DFT results

| Formula | Space group | Case | Theory | Remark | Result | measured |
|---|---|---|---|---|---|---|
| IrAl | P3m1 | -1% biaxial strain in the (0001) plane | DFT (PBE) | - | density of states N(E) averaged over approximately E$_F$ ± 0.2 eV 0.538 states/eV per atom; elastic strain energy 3.221 meV atom⁻¹; average in-plane stress (σ$_{xx}$ + σ$_{yy}$)/2 (tensile > 0) -3.755 GPa | - |
| A15 Ti$_3$Au | - | ε$_{biax}$ = -2% in the (001) plane | DFT (PBEsol) | - | density of states N(E) averaged over approximately E$_F$ ± 0.2 eV 0.917 states/eV per atom; elastic strain energy 14.10 meV atom⁻¹; average in-plane stress (σ$_{xx}$ + σ$_{yy}$)/2 (tensile > 0) -6.897 GPa | - |
| Nb3Co3SnGeSi2 | Pm | +2% uniaxial strain along [100] | r2SCAN meta-GGA | doubtful: the cells may differ in a second way, such as a distortion that only some of them made, so their differences needn't come from the stated change | density of states N(E) averaged over approximately E$_F$ ± 0.2 eV 0.790 states/eV per atom; elastic strain energy 0.158 meV atom⁻¹; applied uniaxial stress (σ > 0 for tension) 1.515 GPa | - |
| Fe1 Mn1 Pt2 | Pmmm, No. 47 | - | DFT (PBEsol) | not the ground state | density of states N(E) averaged over approximately E$_F$ ± 0.2 eV 0.885 states/eV per atom; mean Fermi velocity ⟨v$_F$⟩ 3.436 10⁵ m/s; spin polarisation in the vicinity of the Fermi level -37.01 %; maximum local spin moment 3.507 μB | - |
| Ru2 Ti1 W1 | P4/mmm, No. 123 | - | SCAN | - | density of states N(E) averaged over approximately E$_F$ ± 0.2 eV 0.622 states/eV per atom; mean Fermi velocity ⟨v$_F$⟩ 4.954 10⁵ m/s | - |
| Mo1 S4 Sn1 | Cmmm, No. 65 | at 1 gigapascals | LAK | - | density of states N(E) averaged over approximately E$_F$ ± 0.2 eV 0.423 states/eV per atom | - |
| thallium bismuth disulfide | R$\bar{3}$m, No. 166 | at the lattice parameters of TlInS$_2$ | DFT (PBEsol) | - | density of states N(E) averaged over approximately E$_F$ ± 0.2 eV 0.053 states/eV per atom | - |
| fcc copper | - | - | vdW-DF-cx | - | density of states N(E) averaged over approximately E$_F$ ± 0.2 eV 0.289 states/eV per atom; mean Fermi velocity ⟨v$_F$⟩ 11.29 10⁵ m/s; arithmetic mean of the Voigt and Reuss shear moduli 66.19 GPa; Hill-averaged Young's modulus 176.1 GPa; elastic stiffness coefficient c$_{11}$ 217.5 GPa; elastic stiffness coefficient c$_{12}$ 150.9 GPa | shear modulus 45 GPa (fcc), Young's modulus 120 GPa (fcc), C11 168.4 GPa (single crystal, 300 K), C12 121 GPa (fcc, single crystal, 298 K) |
| Pb1 Sn1 Te2 | Pmma, No. 51 | ε$_{biax}$ = -1% in the (001) plane | r2SCAN meta-GGA | doubtful | density of states N(E) averaged over approximately E$_F$ ± 0.2 eV 0.071 states/eV per atom | - |
| Bi1 Sb1 Te3 | R3m, No. 160 | - | DFT (PBEsol) | doubtful | density of states N(E) averaged over approximately E$_F$ ± 0.2 eV 0.307 states/eV per atom | - |
| Mg1 Ni2 Zn1 | Fm$\bar{3}$m, No. 225 | at the lattice parameters of MgNi$_2$Sn | r2SCAN meta-GGA | - | density of states N(E) averaged over approximately E$_F$ ± 0.2 eV 0.407 states/eV per atom; mean Fermi velocity ⟨v$_F$⟩ 6.006 10⁵ m/s; spin polarisation in the vicinity of the Fermi level 18.45 %; maximum local spin moment 0.276 μB | - |
| PtNi2 | P-3m1 | - | DFT (PBEsol) | - | density of states N(E) averaged over approximately E$_F$ ± 0.2 eV 1.581 states/eV per atom; mean Fermi velocity ⟨v$_F$⟩ 2.821 10⁵ m/s; spin polarisation in the vicinity of the Fermi level -74.38 %; maximum local spin moment 0.714 μB; Drude plasma energy ħω_p averaged over directions 6.851 eV; Drude ħω_p (ab-plane component) 7.061 eV | - |
| PdNiGaAg | Cm | - | r2SCAN meta-GGA | - | density of states N(E) averaged over approximately E$_F$ ± 0.2 eV 0.471 states/eV per atom; mean Fermi velocity ⟨v$_F$⟩ 5.533 10⁵ m/s | - |
| hcp elemental ruthenium | - | - | LDA+SOC | - | density of states N(E) averaged over approximately E$_F$ ± 0.2 eV 0.803 states/eV per atom; mean Fermi velocity ⟨v$_F$⟩ 6.556 10⁵ m/s | - |
| Ge1 Si2 Sn1 | P3m1, No. 156 | - | DFT (PBE) | - | density of states N(E) averaged over approximately E$_F$ ± 0.2 eV 0.222 states/eV per atom | - |
| Cs2NiAuF6 | Fm-3m | - | BLYP | doubtful | density of states N(E) averaged over approximately E$_F$ ± 0.2 eV 0.155 states/eV per atom; spin polarisation in the vicinity of the Fermi level 99.48 % | - |